Computed values

crystal; symmetry; case; theory; remark; result; measured
orthorhombic Pt2MoSi3; Pmc2_1; Pd_Pt (5-fold site), 12.5% Pd; PBEsol; -; density of states within about 0.4 eV of the Fermi level 0.222 states/eV per atom; -
CdZn2TeSe2; P3m1; -; Stillinger-Weber (force field); -; "shear modulus (Hill average) 31.29 GPa; Young's modulus (Hill average) 81.10 GPa; elastic constant C11 112.5 GPa; elastic constant C12 47.10 GPa; elastic constant C13 40.86 GPa; elastic constant C33 112.9 GPa"; -
trigonal SnSi2Ge3; P3m1; In_Sn, 1 in 4; LDA; -; density of states within about 0.4 eV of the Fermi level 0.104 states/eV per atom; -
MoPb2; P6422; (0001) surface, 12.6 Å film; revPBE; -; calculated band gap 0.00 eV; -
rhombohedral SnZnSb2; R3m; -; LDA; -; calculated band gap 0.00 eV; SnZnSb2 (I-42d): band gap = 0.4 eV
rhombohedral NbScCS; R3m; B_C, 14.3% B; PBEsol; -; "lattice constant a 3.315 Å; lattice constant c 17.65 Å; mean distance from the doped site to its 6 nearest neighbours 2.285 Å; change in volume per atom 0.690 %"; -
orthorhombic BaH2; Pnma; (010) slab, 10.3 Å film; r2SCAN; -; electron affinity 0.71 eV; -
C40 TaSi2; P6_222; (0001) slab, 6.6 Å film; PBE; -; surface energy 2.33 J/m2; -
CaGaGeH; P3m1; (11-20) surface, 8.3 Å film; LAK; -; electron affinity 3.48 eV; -
corundum-type In2S3; -; Cd_In, 1 in 12; PBE; doubtful; net spin moment of the cell 0.950 μB; -
monoclinic TiHf; Cm; neutral V_Ti (site 3 of 3), 36-atom cell; PBEsol; doubtful: the average over energy may be far from the value at the Fermi level itself, and can even change the other way; density of states within about 0.4 eV of the Fermi level 1.169 states/eV per atom; -
monoclinic Ga4In2As3N3; Cm; -; PBE; -; "density of states within about 0.4 eV of the Fermi level 0.072 states/eV per atom; energy of mixing from InGa2N3 and InGa2As3 in the Cmc21 structure 187.5 meV/atom"; -
monoclinic CdMgO2; Pm; -; PBEsol; -; energy of formation -1.79 eV/atom; -
CuAl3; P4/mmm; -; PBEsol; -; calculated band gap 0.00 eV; -
tetragonal CuSr2O2Br2; I4/mmm; -; optB88-vdW; -; density of states within about 0.4 eV of the Fermi level 0.145 states/eV per atom; -
trigonal AlGaInSb3; P3m1; neutral V_Sb (next to 3 Ga and 1 In), 24-atom cell, from the pure elements; r2SCAN; doubtful; defect formation energy 2.79 eV; -